Simulation summary

compound	symmetry	case	method	IP [eV]	measured
HfGeO4	Cmmm	(100) slab, 12.9 Å thick layer	PBEsol	7.86	-
SnSi5	P3m1	(11-20) surface, 4.0 Å film, hydrogen-capped	HSE06	5.52	-
3R-MoS2	-	two-dimensional (2D) nanosheet, 1 ML	LDA	6.03	MoS2 (2H monolayer, P63/mmc): ionisation energy 6.02 eV (monolayer, UPS)
WTiO5	Pmn2_1	(100) slab, 7.6 Å thick layer	PBE	6.70	-